First-principles data

Ba3GeS5 (Pnma) / optB88-vdW / computed band gap: 1.96 eV [lab value: band gap 3.0 eV (orthorhombic, single crystal)]
stage-1 rubidium graphite / r²SCAN+D3 / volume: 13.2 Å³/atom
orthorhombic PdSe2 (Pbca) / r²SCAN0 / computed least direct gap: 2.57 eV
spinel Mn ferrite (Fd-3m, cubic) / PBE+U / spin moment of Mn: 3.97 μB / spin moment of Fe: 3.92 μB [lab value: ordered moment 4.6 μB (spinel, for Mn, 4.2 K, tetrahedral A-site average, about 81% Mn, rest Fe, neutron diffraction), ordered moment 3.78 μB (spinel, for Fe, 300 K, octahedral B-site average, about 90% Fe, rest Mn, neutron diffraction)]
cubic YbP (ytterbium monophosphide) (Fm-3m, cubic) / BEEF-vdW / volume: 22.8 Å³/atom [lab value: volume 21.39 Å³/atom (diffraction)]
cubic LiI (lithium iodide) (Fm-3m, cubic) / B3LYP / lattice constant a: 6.124 Å [lab value: a = 6.012 Å (NaCl structure, 298 K)]
NaCrSi2O6 pyroxene / GGA-PBE / formation energy: -2.45 eV/atom
hcp holmium / revPBE+D3 / bulk modulus: 43 GPa [lab value: bulk modulus 40.8 GPa]
LuIr2 (Fd-3m) / HSEsol / lattice constant a: 7.403 Å [lab value: a = 7.443 Å (diffraction)]
ThCr2Si2-type LaPd2As2 / optB88-vdW / volume: 19.9 Å³/atom
olivine lithium magnesium phosphate / r²SCAN+D4 / static dielectric constant: 7.0 [lab value: static permittivity 6.4 (ceramic, sintered at 950 °C)]
Ba2EuSbO6 (Fm-3m) / r²SCAN / cohesive energy: 5.33 eV per atom